Compound  Space group  System  Functional  V/N [Å^3/atom]  observed
Pd6Ni  C2/m  -  MACE-MPA-0 (machine-learned potential)  14.9  -
MgSc2Se4  P-42m  -  GGA-PBEsol  28.3  -
Ti3Co3NiPtAl2  Cm  -  r²SCAN  13.3  -
C4H8I4Sn  P-421c  under biaxial strain of +1.5% in the (110) plane  rVV10  18.7  unstrained C4H8I4Sn (P-421c): volume = 19.25 Å³/atom (298 K, diffraction)
Au2SnBi  P-3m1  -  PET-OMat-S (machine-learned potential)  25.2  -
TiNiCu2  F-43m  -  MACE-MPA-0 (machine-learned potential)  12.6  -
FeNi3S4  P-43m  under biaxial strain of +2% in the (001) plane  MACE-MPA-0 (machine-learned potential)  17.0  -
GeO2  Pbca  -  MACE-MPA-0 (machine-learned potential)  10.1  GeO2 (P42/mnm): volume = 9.22 Å³/atom (diffraction)
TiAu4  I4/m  -1.5% [110] uniaxial strain  EAM (force field)  17.4  -
UNi2P2  I4/mmm  -  GGA-PBEsol  13.6  -
Cd6Cu  R-3  -  r²SCAN  20.6  -
CrZr2NbN4  I-4m2  collinear AFM, moments changing sign from one (001) plane to the next  GGA-PBEsol  10.8  -
FeCoNi6  Cmcm  under biaxial strain of +1% in the (010) plane  MACE-MPA-0 (machine-learned potential)  11.2  -
Ca2AlCrF10  P-1  -  r²SCAN  13.6  -
hexagonal Ta2N  P-31m  -2.4% [1-100] uniaxial strain  r²SCAN  13.2  -
W2Co3Ni3  R32  under biaxial strain of +0.75% in the (0001) plane  MACE-MPA-0 (machine-learned potential)  12.1  -
ordered Sn0.6Ge0.4  Imm2  -1.5% [001] uniaxial strain  r²SCAN  29.8  -
Mo4Co3Cu3  P3m1  -  MACE-MPA-0 (machine-learned potential)  13.5  -
V3FeCo4  I4/mmm  at 5 GPa  GGA-PBEsol  10.7  -
K3Ag2AuAs2  C2/m  under biaxial strain of +1.2% in the (001) plane  r²SCAN  28.0  -
AgGa2PSe2  I-4m2  under biaxial strain of +0.5% in the (001) plane  MACE-MPA-0 (machine-learned potential)  24.2  -
TaNb2Ni2Al7  Cm  -  MACE-MPA-0 (machine-learned potential)  15.1  -
O1-NiO2  P-3m1  -0.8% uniaxial strain along [1-100]  r2SCAN+rVV10  9.5  -
Y2FeAu  P4/mmm  +1.5% biaxial strain in the (001) plane  SevenNet-0 (machine-learned potential)  22.2  -